Calculated properties

## orthorhombic scandium tungstate
HSE06 results
theoretical E_g (direct): 5.85 eV
crystal density: 4.37 g/cm3
signed distance to the hull of all other phases (positive above): -56 meV atom⁻¹
experimental value: density 4.44 g/cm³

## magnesium mercury zinc selenide (Mg₂HgZn₂Se₅) (I4̄m2)
r2SCAN results
K_0: 55 GPa

## intermetallic Os₂Al₃ (I4/mmm)
r2SCAN+rVV10 results
crystal density: 11.28 g/cm3
signed distance to the hull of all other phases (positive above): 17 meV atom⁻¹
cohesive energy (E_coh): 6.22 eV per atom
density of states at the Fermi level: 0.30 per eV per atom

## intermetallic Hf₄NiIr (I422), (2 1 1) face
r2SCAN results
surface energy per unit area: 1.97 J/m^2

## Sc₄GeS₂ (Cmcm)
r2SCAN results
crystal density: 3.87 g/cm3
signed distance to the hull of all other phases (positive above): 27 meV atom⁻¹
cohesive energy (E_coh): 5.24 eV per atom
density of states at the Fermi level: 0.65 per eV per atom

## BaMn₂O(PO₄)₂ (Pnma)
r2SCAN+U results
maximum on-site magnetic moment: 3.43 μB
saturation magnetization: 0.00 T
energy change from FM to the most stable non-FM ordering: -1 meV per magnetic atom

## yttrium bismuth selenide (YBi₃Se₆) (R3̄), (213̄4) face
r2SCAN+rVV10 results
surface energy per unit area: 0.46 J/m^2

## cadmium silicon phosphide (CdSiP₂) (I4̄2d)
r2SCAN results
EPC constant λ at a p-type doping level of 0.1 holes/atom (r2SCAN): 0.48
ω_log (r2SCAN, 0.1 holes/atom): 18.6 meV
anisotropic T_c at a doping of 0.1 holes per atom (r2SCAN): 2.0 K
r2SCAN T_c for p-type doping of 0.1 holes per atom: 1.7 K

## zinc cobalt tantalum oxide (Zn₂CoTa₂O₈) (C2/c)
HSE06 results
theoretical energy band gap: 4.13 eV

## CaSnO3 (R-3)
HSE06 results
average volume per atom: 13.3 Å^3/atom
experimental value: volume 13.29 Å³/atom (diffraction)

## Lu2Sn2O7 (Fd-3m)
r2SCAN results
crystal density: 8.47 g/cm3
signed distance to the hull of all other phases (positive above): -27 meV atom⁻¹
cohesive energy (E_coh): 5.94 eV per atom

## hafnium zirconium nitride (HfZr₅N₃) (Cmmm)
r2SCAN, from the optical spectrum results
Drude plasma frequency: 3.89 eV

## Nb₂Te₂Se (C2/m), (1 0 0) face
LDA results
surface energy per unit area: 0.29 J/m^2

## scandium aluminum nitride (ScAl₃N₄) (Pmn2₁), (2 1 0) face
r2SCAN results
surface energy per unit area: 2.04 J/m^2

## rubidium manganese selenide (RbMn₂Se₄) (P2/m), double counting: fixed, bands: r2scan, kelvin: 600
r2SCAN+DMFT at 600 K with no U on the anions and a fixed double counting, paramagnetic, with an assumed rate for phonons results
ρ (paramagnetic, DMFT, T = 600 K): 492 μΩ-cm
paramagnetic DMFT Seebeck coefficient at 600 K: -49.8 μV/K

## potassium dysprosium oxide (KDyO₂) (R3̄m)
Boltzmann equation in r2SCAN results
r2SCAN BTE coherent share of κ_lat at 300 K: 1.58 %
ratio of maximum to minimum directional lattice thermal conductivity at 300 K from the Boltzmann transport equation with the r2SCAN functional: 2.94
300 K lattice thermal conductivity (LTC) in the lowest-κ direction from r2SCAN Boltzmann transport calculations: 4.03 W m⁻¹ K⁻¹
mean ratio of phonon line width to phonon frequency at 300 K (DFT-BTE, r2SCAN): 2.01 %
κ_l,avg at T = 300 K (r²SCAN): 9.22 W m⁻¹ K⁻¹

## Zn₂PN₃ (Cmc2₁)
BSE on r2SCAN results
X-ray linear dichroism (XLD) at the nitrogen K edge: 1.13 Mb
BSE depth of the lowest-energy N K-edge XAS peak below the CBM: -1.2 eV

## lanthanum cobalt silicide (LaCoSi₂) (Cmcm)
r2SCAN results
spin polarization of the current (negative for minority spin): 0.00 %
ω_p,min over all directions: 2.23 eV
maximum plasma frequency over all directions: 5.10 eV
ρ × λ: 14.2 10⁻¹⁶ Ω m²
resistivity × electron MFP, best axis: 9.4 10⁻¹⁶ Ω m²
ρλ along the worst axis: 44.6 10⁻¹⁶ Ω m²

## ZnGaAsS (R3m)
HSE06 results
theoretical energy band gap: 1.98 eV

## calcium terbium sulfide (CaTb₂S₄) (I4̄2d)
r2SCAN results
remark: 4f moments left out
net magnetic moment μ: 0.00 μB/atom

## Zn5Te4Se (I-4)
MPB, on r2SCAN+rVV10 with the gap of HSE06 results
lower wavelength bound of a waveguide's anomalous-dispersion regime: 770 nm

## PtSbTe (P2₁3)
optB86b-vdW results
average volume per atom: 24.0 Å^3/atom

## 2H-BaNiO3 (P63/mmc)
r2SCAN+U results
net magnetic moment μ: 0.00 μB/atom

## iron zinc carbide (Fe₆Zn₂C) (P4/mmm), (0 0 1) face
r2SCAN results
surface energy per unit area: 1.67 J/m^2